First-principles data

zinc-blende CdS, point defect Zr_Cd, 1 in every 16 substituted / vdW-DF2 (remark: doubtful: the moment doesn't fit the electron count, so bands are partly filled on this k-mesh) / computed widest gap near the Fermi level 1.073 eV / computed gap between filled and empty levels 0.000 eV [measured: undoped CdS (sphalerite, F-43m): band gap 2.42 eV (298 K)]
tetragonal YRh2Sn in I4/mmm, #139 / r2SCAN+SOC / density of states within about 0.2 eV of the Fermi level 0.378 states/eV per atom / mean Fermi velocity 5.666 10⁵ m/s
Ti6NbMoC4 in R3m, Pb substituting for Ti (site 1 of 2), 1 in 12 / GGA-PBEsol / substitution energy 3.49 eV
rhombohedral Ag8SF6 in R-3, #148 / HSE / computed widest gap near the Fermi level 1.112 eV / computed gap between filled and empty levels 1.112 eV
trigonal SbTe in P-3m1, #164 / r2SCAN+D3(BJ) / lattice constant a 4.301 Å / lattice constant c 23.99 Å [measured: a = 4.26, c = 23.9 Å (BiSe type)]
Ba3CaFe2O9 in P-3m1 / r²SCAN / computed widest gap near the Fermi level 1.182 eV / computed gap between filled and empty levels 1.182 eV
tetragonal V5Se4 in I4/m, #87 / MACE-MPA-0 (machine-learned potential) / formation energy -0.62 eV per atom
rhombohedral Sc2AsSb(11-20) slab in R-3m, #166, d_slab = 5.9 Å / HSE / density of states within about 0.2 eV of the Fermi level 0.276 states/eV per atom
rhombohedral Co2ZnSn4(10-11) slab in R-3m, #166, d_slab = 10.8 Å / BLYP (remark: doubtful: it includes the strain energy of another functional's geometry) / surface energy 0.50 J/m²
In5GaPSb5 in Cm, neutral In vacancy (site 1 of 5), 36-atom cell, from the pure elements / PET-OMAD-S (machine-learned potential) / formation energy 1.89 eV
H2Cd2O3, neutral O vacancy (6-fold site) in a sheet, 28-atom cell / BLYP / electron affinity 1.58 eV
tetragonal HfCuGeSi in P4/nmm, #129 / r²SCAN / density of states within about 0.2 eV of the Fermi level 0.356 states/eV per atom
tetragonal SrCo2PAs in I4mm, #107 / MGGAC / net magnetic moment 0.23 μB per atom
trigonal Ta4W2Mo3(10-10) slab in P-3m1, #164, d_slab = 7.8 Å / HSE / work function 4.04 eV
tetragonal CeAgAs2 in P4/nmm, #129 / GGA-PBEsol / lattice constant a 4.034 Å / lattice constant c 9.972 Å [measured: a = 4.078, c = 10.526 Å (diffraction)]
monoclinic Co3Cu4Ni in Pm, #6 / GGA-PBEsol / density 9.362 g/cm³ / mean distance to the nearest neighbour 2.443 Å / lattice constant a 4.993 Å / lattice constant b 3.502 Å / lattice constant c 5.488 Å / β of the conventional cell 115.1 °
β1-Cu3Al in Fm-3m, Cr substituting for Cu (next to 4 Al and 4 Cu), 1 in 24 / r2SCAN+rVV10 / substitution energy 0.88 eV
orthorhombic La4Pt3Ag in Pmm2, #25 / r2SCAN+rVV10 / density of states within about 0.4 eV of the Fermi level 0.769 states/eV per atom
tetragonal La2CrIr3P4 in P-4m2, #115, neutral point defect Cr_P (site 1 of 3), 30-atom host supercell / mBEEF (remark: not the ground state) / density of states within about 0.4 eV of the Fermi level 0.415 states/eV per atom / spin polarisation near the Fermi level 4.68 % / net spin moment of the cell 11.1 μB / largest spin moment on one atom 3.162 μB
triclinic MgZn2CoF8 in P-1, #2 / DFT-LDA / largest spin moment on one atom 2.603 μB
tetragonal ScHfCo2(110) slab in P4/mmm, #123, d_slab = 8.8 Å / HSE / work function 4.23 eV
Li5NbO5 in C2/c, neutral Li vacancy (site 1 of 3), 44-atom cell / r2SCAN+D3(BJ)-ATM / net spin moment of the cell 0.992 μB / largest spin moment on one atom 0.235 μB
InGaZnO4 in R3m, (11-20) surface, 8.3 Å film / HSE06+D3(BJ) / ionization potential 7.13 eV
trigonal Zr3SSe5 in P3m1, #156, point defect Sn_Zr (site 1 of 3), 1 in every 12 substituted / r2SCAN+D3(BJ) / lattice constant a 3.776 Å / lattice constant c 18.32 Å / mean distance from the doped site to its 6 nearest neighbours 2.662 Å / change in volume per atom 0.294 %
cubic ScRhNi4 in F-43m, #216, neutral point defect Sc_Rh, pure-element reservoirs, 24-atom supercell / PET-OMat-S (machine-learned potential) / formation energy -1.54 eV
orthorhombic BaSi(010) slab in Pnma, #62, d_slab = 8.1 Å / GGA-PBEsol / work function 2.61 eV
orthorhombic Ti3Ir(010) slab in Immm, #71, d_slab = 8.8 Å / r²SCAN / density of states within about 0.2 eV of the Fermi level 1.212 states/eV per atom
half-Heusler MgCuSb(110) slab, d_slab = 10.9 Å / r²SCAN / work function 4.01 eV
HfTaN in P4/nmm / MACE-MPA-0 (machine-learned potential) / volume 13.9 Å³ per atom
MgPb6S7 in P-1, neutral Li interstitial, 28-atom cell, from the pure elements / GGA-PBEsol / formation energy -0.22 eV
hexagonal Hf3Pt2NiAl3(10-10) slab in P-62m, #189, d_slab = 6.1 Å / HSE / work function 4.06 eV
TiAl3, film, in (111) orientation,, film thickness ~11 Å / HSE / work function 4.41 eV